Bi2CdO4 (space group P42/mbc); r²SCAN; volume: 18.5 Å³ per atom [experimental value: Bi2CdO4 (I41/amd): volume = 17.49 Å³/atom (293 K, diffraction)]
Ti2Ru4BeSi(212) surface (space group I41/amd, no. 141); r²SCAN; surface energy: 2.63 J/m²